Simulation summary

When Mg2Cd4Se5Te in P3m1 is calculated with GGA-PBEsol, the formation energy is -0.7 eV per atom. When MgCdZnSeS2 in C2 is calculated with GGA-PBEsol, the ε(0) is 9. We ran TPSS on RbNaCdSe2 in I-4m2 and found that its electron band mass is 0.20 m_e. When Sr2Pd3In in R-3m is calculated with HSEsol, the lowest optical-branch frequency at the BZ center (negative for an imaginary mode) is 61.53 1/cm. We ran HSE06 on GaBP2 in P-4m2 (at 8 GPa) and found that its cell volume per atom is 15 Å^3/atom. We ran GW (G0W0 from HSE06) on Ga$_3$BP$_4$ in P$\bar{4}$m2 (+0.75% biaxial strain in the (001) plane) and found that its calculated minimum direct band gap is 1.671 eV. We ran HSE06 on MgZr3Au2NiAl2 in Amm2 and found that its density of states within about 0.2 eV of the Fermi energy is 0.455 states/eV per atom. Experimentally, InBi (P4/nmm) has a volume of 29.88 Å³/atom (diffraction). When indium bismuthide (InBi) in F$\bar{4}$3m is calculated with PET-OMat-S (machine-learned potential), the cell volume per atom is 40 Å^3/atom. We ran HISS on Al$_3$CuRu$_2$ in Cmmm and found that its cell volume per atom is 13 Å^3/atom. We ran PET-OMat-S (machine-learned potential) on cubic cadmium selenide in F$\bar{4}$3m (-1% biaxial strain in the (110) plane) and found that its E(ε) − E(0) is 1.353 meV per atom and its mean in-plane stress σ$_∥$ (positive = tensile) is -0.721 GPa. When marcasite iron ditelluride is calculated with GGA-PBEsol, the density of states within about 0.2 eV of the Fermi energy is 0.126 states/eV per atom, the polycrystalline shear modulus in the Voigt-Reuss-Hill approximation is 81.74 GPa, the Young's modulus E in the Hill approximation is 196.9 GPa, the Poisson's ratio (Hill) is 0.204, the longitudinal sound speed in the polycrystalline material is 5.102 km/s and the transverse wave speed c$_T$ in a polycrystalline solid is 3.110 km/s. When Ba$_6$SSe$_3$Te$_2$ in C2/m is calculated with evGW0@r2SCAN, the calculated energy gap is 3.0 eV. We ran GGA-PBEsol on InZn$_2$PN$_4$ in Pmn2$_1$ and found that its cell volume per atom is 11 Å^3/atom. We ran vdW-DF2 on ThOHCl in R-3m and found that its bulk modulus is 44 GPa. In the lab, LaSF (P4/nmm) shows a volume of 18.96 Å³/atom (diffraction). When lanthanum fluorosulfide (LaSF) in P6$_3$/mmc is calculated with PET-MAD-S 1.6 (machine-learned potential), the cell volume per atom is 20 Å^3/atom. When Au$_3$La$_3$SbAs$_2$H$_3$ in R3 is calculated with LDA, the formation energy is -0.9 eV per atom. When SnZnSr in P6$_3$/mmc is calculated with r2SCAN-L, the density of states within about 0.2 eV of the Fermi energy is 0.231 states/eV per atom. When AlNaSi in P4/nmm is calculated with MS2, the density of states within about 0.2 eV of the Fermi energy is 0.102 states/eV per atom. We ran PBEsol+DMFT on RhMo$_2$ in I4/mmm and found that its largest paramagnetic-state d-shell local moment at long times is 0.031 μB, its largest instantaneous d-shell moment m$_{inst}$ is 1.763 μB and its quasiparticle mass renormalization is 1.121. We ran LDA on Al$_2$GaP$_3$ in P3m1 (-2.4% uniaxial strain along [0001], other dimensions held) and found that its calculated energy gap is 1.3 eV. When ScInAl2O6 in P-3m1 is calculated with r2SCAN+rVV10, the formation energy is -3.1 eV per atom. We ran GGA-PBEsol on ordered Hf$_{0.5}$Ti$_{0.5}$GeO$_4$ in I$\bar{4}$ (at 2 GPa) and found that its lowest optical-branch frequency at the BZ center (negative for an imaginary mode) is 141.5 1/cm, its mean electronic dielectric constant ε$_∞$ is 5.664, its long-wavelength index of refraction (isotropic average) is 2.380 and its signed birefringence (n$_ε$ − n$_ω$) is -0.096. When ordered Cd$_{0.8}$Hg$_{0.2}$Se in I$\bar{4}$m2 is calculated with r²SCAN, the direction-averaged hole mass m$_h$ (harmonic mean) is 0.175 m_e. When AgNCO in Cmcm (+1.6% biaxial strain in the (010) plane, other dimensions held) is calculated with rVV10, the lowest optical-branch frequency at the BZ center (negative for an imaginary mode) is 27.60 1/cm.